1. Co2BaSi2 (space group No. 139): LDA calculated E_gap 0.00 eV
2. ZnMgSi (space group No. 216): PET-OMAD-S (machine-learned potential) V/N 17.5 Å³ per atom
3. MgRaPH (space group No. 156), biaxial ε∥ = -1%, (0001) plane: PBEsol (remark: without LO-TO splitting) ω_max(Γ) 961 cm⁻¹
4. Pb2CoI6 (space group No. 12): LDA V/N 35.6 Å³ per atom
5. Zn2AuY2Tb (space group No. 164): r²SCAN formation energy from the elements -0.55 eV per atom
6. MgPb3Se2Te2 (space group No. 160), biaxial ε∥ = +2%, (10-10) plane: HSE06 calculated Eg (direct) 1.200 eV, energy relative to the unstrained structure 4.975 meV per atom, average in-plane normal stress (+ tensile, − compressive) 1.216 GPa
7. Pb3SnMg2As4 (space group No. 6): PBEsol ρ_calc 7.145 g cm⁻³, mean nearest-neighbour distance 2.785 Å, length of lattice vector a 7.085 Å, cell length b 4.099 Å, unit-cell edge length c 9.036 Å, lattice parameter β (conventional cell) 105.4 degrees
8. PdPtAl2 (space group No. 123), with the lattice vectors of Mg2PtPd: LDA electronic density of states near the Fermi level (within about 0.2 eV) 0.405 states/eV per atom, mean Fermi speed 7.006 10⁵ m/s
9. CdIn2SiAs3P (space group Cm): PET-OMAD-S (machine-learned potential) transverse elastic wave velocity in the polycrystal 2.373 km s⁻¹, Debye temperature derived from elastic moduli 269.1 K
10. ordered W0.25Mo0.75S2 (space group No. 187), strained +3.38% in shear between [1-100] and [0001]: r2SCAN+D3(BJ) (remark: without LO-TO splitting) ω_max(Γ) 476 cm⁻¹
11. Pt3Pd3GeSi2 (space group P-62m): r2SCAN+SOC V/N 14.8 Å³ per atom
12. GaPtMg2O6 (space group No. 146): r²SCAN formation energy from the elements -1.84 eV per atom
13. Y2Se3 (space group R-3c), on the lattice of Sc2Se3: HSE06 calculated E_gap 2.57 eV
14. Cd2BaO3 (space group No. 71): HSE06 ρ_calc 7.301 g cm⁻³, mean nearest-neighbour distance 2.346 Å, length of lattice vector a 3.456 Å, cell length b 5.186 Å, unit-cell edge length c 10.41 Å, average distance from the Cd site to its 6 nearest neighbors 2.442 Å
15. distrontium silicate (space group No. 139): AM05 B0 133 GPa
16. Ir2Ti2La (space group No. 139): r²SCAN ρ_calc 10.26 g cm⁻³, mean nearest-neighbour distance 2.702 Å, length of lattice vector a 4.300 Å, unit-cell edge length c 10.84 Å, average distance from the Ti site to its 4 nearest neighbors 2.546 Å
17. CuCrTe4 (space group No. 10): PBEsol B0 38 GPa
18. monoclinic gallium sesquioxide, biaxial ε∥ = -1.5%, (010) plane: r²SCAN largest O–ligand distance in the first coordination shell 2.076 Å, out-of-plane strain normal to (010) 0.964 %
19. Y3As2Bi (space group P-3m1): PBEsol V/N 25.7 Å³ per atom
20. ordered In0.5Ga0.5As0.5P0.5 (space group No. 115), under uniaxial strain of -0.75% in the [001] direction: GFN1-xTB (tight binding) V/N 24.5 Å³ per atom
21. In2Al2P3As (space group P-4m2), +3% uniaxial strain along [110]: PBEsol V/N 23.6 Å³ per atom
22. BSe (space group R-3m), +1.6% biaxial strain in the (0001) plane, other dimensions held: HSE06+D3(BJ) energy relative to the unstrained structure 7.315 meV per atom, average in-plane normal stress (+ tensile, − compressive) 4.583 GPa
23. SrGa2S4 (space group I422): HSE06+BSE RI at 589 nm (incl. excitons) 2.429
24. MgTe (space group P3m1): r²SCAN V/N 33.8 Å³ per atom; vs lab value: MgTe (P63mc): volume 33.00 Å³/atom (diffraction)